DFT results

crystal; space group; case; functional; remark; result; measured
La4Ag2MgGa; R-3m; -; DFT-PBEsol; -; average DOS within approximately ±0.2 eV of the Fermi level 1.179 states/eV per atom; -
PtPd2Cu9; I4/mmm; 67% unlike-species pairs, I4/mmm ordering; DFT-PBEsol; -; V/N 12.3 A^3/atom; -
AuCu2AsSe4; P-42m; -; DFT (LDA); -; V/N 19.1 A^3/atom; -
SrMgSn2O6; R3; in the unit cell of MgCdSn2O6; vdW-DF-cx; doubtful; hole conductivity effective mass (directional harmonic mean) 2.776 m0; -
Hf5Ru3; P4/mmm; -; TPSS; doubtful: it includes the strain energy of another functional's geometry; formation energy from the elements -0.58 eV per atom; -
Al7P5Sb2; R3m; -; DFT-r2SCAN; -; theoretical band gap 0.42 eV; -
FeCo2Ni9; P4/mmm; -; HSEsol; -; "average DOS within approximately ±0.4 eV of the Fermi level 0.291 states/eV per atom; near-EF spin polarization -24.29 %; highest spin moment of any atom 3.456 μ_B"; -
PtNi3Al4; Im-3m; -; DFT-PBEsol; -; V/N 12.5 A^3/atom; -
Cd3AsCl3; Pm; -; PET-OMat-S (machine-learned potential); -; V/N 33.7 A^3/atom; Cd3AsCl3 (Pnma): volume 26.93 Å³/atom (diffraction)
Os8Al; I4/mmm; -; r2SCAN-L; doubtful: it includes the strain energy of another functional's geometry; formation energy from the elements 0.47 eV per atom; -
C10H8N2S2; P2_1/c; under 4 GPa; HSE06+D3; -; theoretical band gap 3.25 eV; -
molybdenum(IV) selenide (MoSe2); P-6m2; under 1 GPa; r2SCAN+rVV10; -; theoretical minimum direct energy gap 1.525 eV; MoSe2 (P63/mmc) at ambient pressure: smallest direct gap 1.42 eV (bulk)
TiRuCoAl; Pmmm; -; HSEsol; doubtful; theoretical minimum direct energy gap 0.681 eV; -
TiNbCr2N4; Pmm2; under 4.5 GPa; PBEsol+DMFT; -; "largest screened d-shell local moment in the paramagnetic phase 2.163 μ_B; largest instantaneous d-shell magnetic moment 2.628 μ_B"; -
Cu4Al5; P-1; -; DFT-HSE06; -; V/N 14.0 A^3/atom; -
YFeNi4; F-43m; -; DFT (LDA); -; net spin moment 0.74 μ_B/atom; YFeNi4 (P6/mmm): saturation moment per atom 0.597 μB